Computed values

ordered CoBr₂.₅Cl₀.₅ in Amm2 | PET-OMat-S (machine-learned potential) (remark: doubtful: it includes the strain energy of another functional's geometry) | E_mix (ref. CoCl₃ and CoBr₃, both P63/mcm) -0.938 meV per atom
Al4 Ga1 P1 Sb4 in R3m, lead atom occupying an aluminum lattice site (site 2 of 4), 1/16 substitution | DFT-PBEsol | a 4.294 angstrom | c-axis length 52.17 angstrom | average nearest-neighbor distance at the 4-coordinate dopant site 2.832 angstrom | relative change in volume per atom 1.749 %
Zr2TaC in P63/mmc | DFT-r2SCAN | near-Fermi-level density of states (DOS, window half-width ≈ 0.4 eV) 0.774 states/eV per atom
Ag1 Al3 Cu4 Pt2 in Cm, (010) face, 6.3 Å slab | DFT-PBE | surface energy per unit area 1.19 J m-2
S3 Se1 Ti1 Zr1 in P3m1, arsenic atom occupying a sulfur lattice site (site 3 of 3), 1/12 substitution | PBE+D3(BJ) (remark: doubtful) | net spin magnetic moment per cell 0.290 μ_B | highest spin moment of any atom 0.031 μ_B
bcc K, (110) face, 7.5 Å slab | WC | WF 2.42 eV [experimental value: work function 2.39 eV (single crystal, (110) face)]
orthorhombic NiGe in Pnma, (010) surface, 3.5 Å film | DFT-PBE | average nearest-neighbour interatomic distance 2.390 angstrom | z_max − z_min of the slab's atomic positions 2.659 angstrom | shortest interatomic contact 2.390 angstrom
Ga1 Na1 Se2 in I4/mcm, (101) face, 7.4 Å slab | PBE0@PBE | calculated smallest direct gap 3.527 eV
Pt1 S1 Se3 Sn1 in P3m1, phosphorus atom occupying a selenium lattice site (site 1 of 3), 1/12 substitution | rev-vdW-DF2 | near-Fermi-level density of states (DOS, window half-width ≈ 0.4 eV) 0.242 states/eV per atom
MgCdHgTe3 in C222 | DFT-r2SCAN | formation energy -0.60 eV atom⁻¹
TaMoS2Se2 in P-6m2, neutral S vacancy, 24-atom cell, from the pure elements | DFT (LDA) (remark: doubtful: it includes the strain energy of another functional's geometry) | E_form 3.93 eV
fergusonite YTaO₄ in C2/c, (010) face, 5.5 Å slab | DFT-PBEsol | calculated smallest direct gap 3.976 eV [experimental value: bulk YTaO4 (C2/c): band gap 5.0 eV (transmittance)]